lead tin hafnium oxide (Pb$_2$SnHfO$_6$) (P4mm); SCAN; hole mass (harmonic mean over directions) 0.679 m_e
beta-NaS, at 6 GPa; PBE; volume 19.2 Å³ per atom [expt.: NaS (R-3m) at ambient pressure: volume = 26.23 Å³/atom (diffraction)]
mercury zinc arsenide (HgZn$_4$As$_3$) (P4/mmm); optB88-vdW; lowest optical phonon at the zone centre (negative if imaginary) 34.16 cm⁻¹
SrPbAsI (Pmm2), at 1 GPa; PBE; volume 45.6 Å³ per atom
InTe (P63/mmc), +1.6% uniaxial strain along [11-20], other dimensions held; r²SCAN+D4; computed band gap 0.43 eV [expt.: InTe (P63/mmc): band gap = 2.1 eV (film, 1 layer, scanning tunnelling spectroscopy)]
CaNiOS (Pmmm); PBE; net moment 0.23 μB per atom
indium gallium oxide (InGaO$_3$) (Cm); LDA; computed band gap 1.39 eV [expt.: InGaO3 (β-Ga2O3 type, C2/m): band gap = 3.3 eV (approximate)]
ordered In$_{0.5}$Ga$_{0.5}$N (P3m1), +2.4% uniaxial strain along [0001]; GFN1-xTB (tight binding); energy relative to the unstrained cell 3.526 meV/atom; uniaxial stress, positive in tension 3.191 GPa
MoReS$_2$Te$_2$, 2D sheet, -1.2% uniaxial strain along a shortest lattice vector; PBE; density of states within about 0.2 eV of the Fermi level 0.452 states/eV per atom
Rh-Ni-Al compound RhNi$_2$Al$_6$ (C2/m), at 15 GPa; TPSS (remark: doubtful); density of states within about 0.2 eV of the Fermi level 0.372 states/eV per atom
tantalum niobium vanadium oxide (TaNb$_2$VO$_{10}$) (Pm), -1% uniaxial strain along [010]; r²SCAN; longest distance from V to its first shell of neighbours 2.032 Å; mean transverse strain 0.308 %
Si$_8$Ge$_3$C$_3$Sn$_2$ (P3m1), -1% uniaxial strain along [0001]; r²SCAN; density of states within about 0.4 eV of the Fermi level 0.158 states/eV per atom; energy relative to the unstrained cell 1.239 meV/atom; uniaxial stress, positive in tension -2.216 GPa